DFT results

Task: estimate the GFN1-xTB (tight binding) result for GaAl2BAs4 (R3m).
Answer: G_VRH 29.12 GPa, Young's modulus (Voigt–Reuss–Hill average) 77.87 GPa, elastic stiffness c11 115.4 GPa, elastic stiffness c12 65.23 GPa, elastic stiffness c13 50.14 GPa and elastic stiffness c33 156.5 GPa

Q: What does GGA-PBEsol give for Ga2Al2InCuO8 (Imm2, No. 44)?
A: The G_VRH is 62.60 GPa, the Young's modulus (Voigt–Reuss–Hill average) is 168.2 GPa, the maximum zone-centre vibrational frequency of the computational cell is 731.6 cm-1, the energy relative to the composition-weighted average of CuInAl4O8 and CuInGa4O8 in their F-43m forms is 3.653 meV atom⁻¹, the ν (Hill average) is 0.344 and the longitudinal sound speed in the polycrystalline material is 6.785 km/s.

Task: estimate the PET-OMAD-S (machine-learned potential) result for InTi (P4/mmm, No. 123).
Answer: G_VRH 52.73 GPa, Young's modulus (Voigt–Reuss–Hill average) 134.1 GPa, elastic stiffness c11 174.4 GPa, elastic stiffness c12 50.72 GPa, elastic stiffness c13 71.40 GPa and elastic stiffness c33 143.1 GPa

Task: estimate the r²SCAN result for Cu2CoCaO4 (P4/mmm, No. 123) (remark: doubtful).
Answer: G_VRH 37.02 GPa, Young's modulus (Voigt–Reuss–Hill average) 99.81 GPa, elastic stiffness c11 369.8 GPa, elastic stiffness c12 162.6 GPa, elastic stiffness c13 21.01 GPa and elastic stiffness c33 99.16 GPa

Q: What does GGA-PBEsol give for HgTe (F-43m) (at 4 GPa)?
A: The G_VRH is 12.27 GPa, the Young's modulus (Voigt–Reuss–Hill average) is 34.52 GPa, the elastic stiffness c11 is 70.23 GPa, the elastic stiffness c12 is 57.37 GPa, the elastic stiffness c44 is 18.89 GPa and the ν (Hill average) is 0.407.
Measurements on HgTe (F-43m) at ambient pressure find a shear modulus of 14.7 GPa, a Young's modulus of 39.4 GPa (290 K, Hill average from single-crystal stiffnesses), a C44 of 22.6 GPa and a Poisson's ratio of 0.35 (290 K, Hill average from single-crystal stiffnesses). Measurements on HgTe (zincblende, F-43m) at ambient pressure find a C11 of 54.8 GPa (290 K) and a C12 of 38.1 GPa (290 K).

Task: estimate the PET-OMAD-S (machine-learned potential) result for GaCdRhIr (F-43m, No. 216).
Answer: G_VRH 60.85 GPa, Young's modulus (Voigt–Reuss–Hill average) 165.5 GPa, elastic stiffness c11 259.3 GPa, elastic stiffness c12 164.9 GPa, elastic stiffness c44 72.14 GPa and ν (Hill average) 0.360

Q: What does r²SCAN give for ordered Zr0.5Hf0.5O2 (I41/a, No. 88)?
A: The G_VRH is 68.58 GPa, the Young's modulus (Voigt–Reuss–Hill average) is 184.4 GPa, the elastic stiffness c11 is 493.4 GPa, the elastic stiffness c12 is 136.7 GPa, the elastic stiffness c13 is 66.03 GPa and the elastic stiffness c33 is 313.5 GPa.

Q: What does PBEsol+D3 give for Sr2LiNS (P4/mmm, No. 123)?
A: The G_VRH is 44.12 GPa, the Young's modulus (Voigt–Reuss–Hill average) is 107.3 GPa, the elastic stiffness c11 is 162.5 GPa, the elastic stiffness c12 is 32.47 GPa, the elastic stiffness c13 is 17.30 GPa and the elastic stiffness c33 is 117.8 GPa.

Task: estimate the rVV10 result for SnTiS2Se2 (P3m1).
Answer: G_VRH 18.14 GPa, Young's modulus (Voigt–Reuss–Hill average) 46.63 GPa, elastic stiffness c11 109.0 GPa, elastic stiffness c12 31.98 GPa, elastic stiffness c13 15.09 GPa and elastic stiffness c33 36.17 GPa

Q: What does PET-MAD-S 1.6+D3(BJ) (machine-learned potential) give for PSF3 (Pmn21)?
A: The G_VRH is 6.28 GPa, the Young's modulus (Voigt–Reuss–Hill average) is 15.08 GPa and the ν (Hill average) is 0.200.

Task: estimate the SevenNet-0 (machine-learned potential) result for Zr3CN (R32, No. 155).
Answer: G_VRH 60.32 GPa, Young's modulus (Voigt–Reuss–Hill average) 162.9 GPa, elastic stiffness c11 265.9 GPa, elastic stiffness c12 141.8 GPa, elastic stiffness c13 144.6 GPa and elastic stiffness c33 241.4 GPa

Q: What does PET-OMat-S (machine-learned potential) give for CaNi2Ga (P63/mmc)?
A: The G_VRH is 29.92 GPa, the Young's modulus (Voigt–Reuss–Hill average) is 77.44 GPa, the elastic stiffness c11 is 161.0 GPa, the elastic stiffness c12 is 71.72 GPa, the elastic stiffness c13 is 18.37 GPa and the elastic stiffness c33 is 81.00 GPa.

Q: What does MACE-MPA-0 (machine-learned potential) give for V2NiCu (P4/mmm)?
A: The G_VRH is 54.35 GPa, the Young's modulus (Voigt–Reuss–Hill average) is 146.0 GPa, the elastic stiffness c11 is 258.6 GPa, the elastic stiffness c12 is 95.86 GPa, the elastic stiffness c13 is 115.2 GPa and the elastic stiffness c33 is 229.6 GPa.

Q: What does GFN1-xTB (tight binding) give for ordered AlP0.25As0.5Sb0.25 (P-42m, No. 111)?
A: The G_VRH is 25.37 GPa, the Young's modulus (Voigt–Reuss–Hill average) is 67.92 GPa, the elastic stiffness c11 is 93.34 GPa, the elastic stiffness c12 is 57.54 GPa, the elastic stiffness c13 is 58.64 GPa and the elastic stiffness c33 is 95.37 GPa.

Task: estimate the PET-OMAD-S (machine-learned potential) result for AlMo2TiN4 (P3m1, No. 156).
Answer: G_VRH 58.65 GPa, Young's modulus (Voigt–Reuss–Hill average) 161.8 GPa, elastic stiffness c11 269.6 GPa, elastic stiffness c12 165.1 GPa, elastic stiffness c13 192.0 GPa and elastic stiffness c33 446.6 GPa

Task: estimate the PET-MAD-S 1.6 (machine-learned potential) result for InLiNa2Br2Cl4 (P1, No. 1).
Answer: G_VRH 8.88 GPa, Young's modulus (Voigt–Reuss–Hill average) 22.39 GPa, maximum zone-centre vibrational frequency of the computational cell 270.2 cm-1, energy relative to the composition-weighted average of Na2LiInBr6 and Na2LiInCl6 in their R3 forms -1.064 meV atom⁻¹, ν (Hill average) 0.260 and longitudinal sound speed in the polycrystalline material 3.047 km/s